{"compound": "InTi2S", "space_group": "R3m, No. 160", "system": "(11-20) face, slab thickness = 6.7 Å", "method": "GGA-PBEsol", "calculated VBM–CBM gap [eV]": 0.00}
{"compound": "SnGe4Si", "space_group": "I-4m2, No. 119", "method": "HSEsol", "calculated VBM–CBM gap [eV]": 0.55}
{"compound": "germanium phosphide (GeP)", "space_group": "P-3m1, No. 164", "system": "nanosheet, 3-layer slab", "lab value": "bulk GeP (C2/m): band gap = 0.9 eV", "method": "HSE06+D3(BJ)", "calculated VBM–CBM gap [eV]": 0.28}
{"compound": "YZrGe", "system": "(100) film, about 8 Å thick (on the ordered crystal's own axes), with Tb for the outermost Y", "method": "GGA-PBEsol", "calculated VBM–CBM gap [eV]": 0.00}
{"compound": "HfVS2Se2", "space_group": "C2/m", "method": "GGA-PBEsol", "calculated VBM–CBM gap [eV]": 0.00}
{"compound": "Ga2Ca4N", "space_group": "I41/amd, No. 141", "system": "(101) face, slab thickness = 9.3 Å", "method": "HSE", "calculated VBM–CBM gap [eV]": 0.00}
{"compound": "Ir4Ti4Zr5", "space_group": "I4/m, No. 87", "system": "(110) face, slab thickness = 22.4 Å", "method": "LDA", "calculated VBM–CBM gap [eV]": 0.00}
{"compound": "Bi2Ag3CuO8", "space_group": "P-1, No. 2", "method": "HSE", "calculated VBM–CBM gap [eV]": 0.00}